Simulation summary

| crystal | symmetry | system | measured | theory | calculated Eg^dir [eV] |
|---|---|---|---|---|---|
| fluorite cadmium(II) fluoride | Fm-3m | on the lattice of CaF2 | unstrained CdF2 (Fm-3m): smallest direct gap 8.7 eV | PBE+SOC | 3.461 |
| K2NaAlF6 | Fm-3m | +1.5% biaxial strain in the (111) plane | - | HSE06@PBE | 8.929 |
| ordered Hf0.25Zr0.75O2 | P-4m2 | -1% uniaxial strain along [110] | - | GW (G₀W₀@PBE) | 5.731 |
| ordered W0.5Mo0.5O3 | P4cc | -0.8% biaxial strain in the (001) plane | - | rSCAN | 1.209 |
| GeSi3 | P3m1 | - | - | GGA-PBEsol | 0.557 |
| Zn3S2Se | I-4m2 | - | - | GLLB-SC | 3.042 |
| HfSi3O8 | P3m1 | - | - | r²SCAN | 5.036 |
| ordered CaBr1.5Cl0.5 | Pm | -1.2% uniaxial strain along [001] | - | r²SCAN | 5.120 |
| ordered In0.5Al0.5P0.25As0.75 | Cm | -2.4% uniaxial strain along [010], other dimensions held | - | HSE06@PBE | 1.602 |
| silicon disulfide (SiS2) | Ibam | at 8 GPa | - | HSE06@PBE | 3.205 |
| layered hexagonal aluminum nitride | - | - | AlN (F-43m): smallest direct gap 5.93 eV (film, spectroscopic ellipsometry) | SCAN | 3.842 |
| RbLaAsCl | R3m | -0.5% biaxial strain in the (0001) plane | - | GGA-PBEsol | 1.685 |
| molybdenum ditelluride (MoTe2) | - | two-dimensional (2D) nanosheet | - | GGA-PBE | 1.055 |
| WMo3O12 | - | sheet, -1% biaxial strain in its plane | - | HSE06@PBE | 3.922 |
| NaCdBO3 | C2/c | - | - | HSE06@PBE | 3.805 |
| ordered Mg0.5Zn0.5O | Pmc2_1 | -0.8% uniaxial strain along [100] | Mg0.5Zn0.5O (alloy, P63mc): band gap 4.5 eV (film) | HSE06@PBE | 3.885 |